Simulation summary

Formula	Theory	Volume [Å³ per atom]	lab value
zinc aluminate spinel	CHGNet 0.3.0 (machine-learned potential)	9.8	volume = 9.46 Å³/atom (diffraction)